DFT results

Ag₂AuAl (F4̄3m); DFT (r2SCAN); cell volume per atom: 17 Å^3/atom
Au₄AlO₂ (R3̄m); RPBE (remark: on (0001)); PZC (RPBE): 0.23 V; EDL capacitance calculated with the RPBE functional: 14.6 μF/cm²
Fe₅Al₃B₂ (P4/mbm); DFT (r2SCAN); incompressibility: 153 GPa
Tb₄Zr₂N₅ (P3̄m1), (011̄4) facet; DFT (r2SCAN); surface energy: 1.1 J m-2
niobia (P2₁/c); DFT (r2SCAN); cell volume per atom: 12 Å^3/atom; vs expt.: Nb2O5 (C2/c): volume 11.91 Å³/atom (diffraction)
SnGe₄ (I4₁/a); hybrid DFT (HSE06); theoretical VBM–CBM gap: 0.4 eV
TiFe₁₄Co₂₆Ni₄Cu₂Ga₁₆Ge (Pm), (001) facet; DFT (r2SCAN) (remark: on the TiNi2Cu2Ga2Ge side of (001), with the saddle 0.23 eV below the gas); Ea(NH₃(g) dissociative adsorption, r2SCAN): 0.00 eV
Ba₂HfTaO₆ (Fm3̄m); DFT (r2SCAN); ρ: 8.59 g cm⁻³; energy above the lowest-energy combination of other phases: 37 meV/atom; crystal binding energy relative to isolated atoms: 6.93 eV/atom; total DOS at the Fermi energy: 0.21 per eV per atom
ScTaMnCo₃ (R3m), (202̄5) facet; DFT (r2SCAN); surface energy: 2.4 J m-2
lanthanum monosilicate (C2/c); DFT (r2SCAN); cell volume per atom: 15 Å^3/atom
Mg₁₆TcAs₇N₂₄ (Pm); r2SCANh; cell volume per atom: 12 Å^3/atom
Li₃NbMo₂Se₄ (P1̄), neutral Se vacancy defect (Vac_Se), Se-rich; r2SCANh; formation enthalpy: 4.0 eV
Ta8W7Au6 (Fmmm), (001) surface; RPBE (remark: on (001), nearest to Au); RPBE energy barrier for dissociative chemisorption of H₂(g): 0.83 eV
Ni₂AlSi (P6₃/mmc), (0001) facet, no spin; DFT (r2SCAN); surface energy: 1.8 J m-2
NaCaSn₃GeAs₄ (R3m); r2SCAN+rVV10; magnetic moment per atom: 0.0 Bohr magnetons per atom
Hf3Zr2N4 (C2/m); DFT (r2SCAN); modulus of elasticity in shear: 125 GPa; Young modulus: 317 GPa
ScTi₄N₅ (Immm), (010) facet; the study of adsorption in HSE06+D4 (starting from r2SCAN's structures); adsorption energy E_ads of OH calculated using HSE06 with the D4 dispersion correction: -1.31 eV; E_ads(Cl) from HSE06+D4: -2.23 eV; HSE06-D4 adsorption energy of Cl relative to that of OH: -0.92 eV
HfSe₂Cl₂ (C2/m); hybrid DFT (HSE06); theoretical VBM–CBM gap: 1.6 eV
GaCr₈Te₁₆ (P3m1); r2SCAN+rVV10; E_f: -0.4 eV/atom
LiCdAlP2 (I212121), (012) surface; DFT (r2SCAN); surface energy: 0.8 J m-2
Ba2InTaO6 (Fm-3m), K on Ba's site; the study of a defect in HSE06 (with r2SCAN's lattice and size correction); HSE06 donor charge transition level below the conduction band minimum: 5.45 eV; HSE06 defect acceptor level above the VBM: 0.46 eV; HSE06-calculated depth ΔE of the deepest defect level from the closer of Ec and Ev: 0.46 eV
ScSbO₄ (P2₁/c); r2SCAN+rVV10; magnetic moment per atom: 0.0 Bohr magnetons per atom
WP₆O₉ (P6₃/mmc); DFT (r2SCAN); ρ: 4.10 g cm⁻³; energy above the lowest-energy combination of other phases: 75 meV/atom; crystal binding energy relative to isolated atoms: 5.05 eV/atom
tantalum triselenide (P2₁/m), (101) facet; r2SCAN+rVV10; surface energy: 0.3 J m-2